compound, symmetry, case, functional, result, measured
ZnSnBiAs, R3m, (10-11) surface, r2SCAN+rVV10, surface energy per unit area 0.54 J/m^2, -
VO (vanadium monoxide), Pmmn, -, HSE06 hybrid DFT, maximum on-site magnetic moment 2.16 μ_B; saturation magnetization 0.00 T; energy of the lowest non-ferromagnetic order relative to the ferromagnetic state -358 meV per magnetic atom, -
Tm2Cu2Hg, P4/mbm, -, r2SCAN meta-GGA, average volume per atom 19.6 A^3/atom, -
gamma-iron disilicide (111), -, -, "BEEF-vdW, on RPBE's structures", "ΔE_ads of H* (DFT, BEEF-vdW) -0.41 eV; BEEF-vdW adsorption energy of CH3 0.25 eV; BEEF-vdW adsorption energy difference E_ads(H) − E_ads(CH3) -0.67 eV", -
cubic indium germanate, -, -, HSE06 hybrid DFT, computed Eg (direct) 3.12 eV; computed Eg (with SOC) 3.09 eV, In2Ge2O7 (C2/m): band gap = 4.43 eV
KNa2BaFeTi3Si4O18, P1, neutral vacancy on the Ti sublattice, r2SCAN+U, change in net magnetic moment per vacancy 2 μ_B, -
MgScAlO4, P21/m, -, HSE06 hybrid DFT, computed Eg (direct) 6.14 eV, -
MgCdTe2, P-4m2, Cu incorporated on the Mg sublattice, "the study of a defect (r2SCAN+rVV10, against HSE06's band edges, with one trapped carrier's self-interaction removed)", defect formation energy at mid-gap under the most favorable growth conditions 0.37 eV, -
SiAs4Se8, F-43m, -, "the study of doping limits (r2SCAN+rVV10, against HSE06's band edges)", E_CBM − E_pin for n-type doping 0.36 eV; EF − EV at the p-type doping limit -0.07 eV, -
CuAl2AsSe2, I-4m2, -, HSE06 hybrid DFT, computed Eg (direct) 1.85 eV; computed Eg (with SOC) 1.79 eV, -
Li3PS4 (lithium thiophosphate), I-42m, -, "the study of doping limits (r2SCAN, against HSE06's band edges)", "E_CBM − E_pin for n-type doping 1.59 eV; EF − EV at the p-type doping limit 0.82 eV; max(n-type doping limit below CBM, p-type doping limit above VBM) 1.59 eV", -
TlTaWO6, Ima2, -, "r2SCAN+rVV10, without spin-orbit coupling, over all directions", average electron effective mass 2.18 m0, -
Zr2N2S, P63/mmc, -, HSE06 hybrid DFT, computed Eg (direct) 2.61 eV; computed Eg (with SOC) 1.42 eV; mass per unit volume 5.59 g/cc; energy above the convex hull of competing phases -177 meV/atom, "Zr2N2S (P63/mmc): optical gap = 2.9 eV (film, nanostructure, 99 nm, ellipsometry)"
NdOs2GeC, Cmcm, -, r2SCAN meta-GGA, K0 200 GPa, -
Mo24AuSi7, Im-3, dilute Au solute, r2SCAN meta-GGA, dopant solution energy 0.62 eV; dopant solution enthalpy ΔH_sol at the solid solubility limit 0.62 eV; volume change per dopant atom 5.4 Å³; vacancy–solute binding energy Eb 0.06 eV, -
HgC3NH10I3, P21/c, -, r2SCAN+rVV10, E_form -0.27 eV per atom, -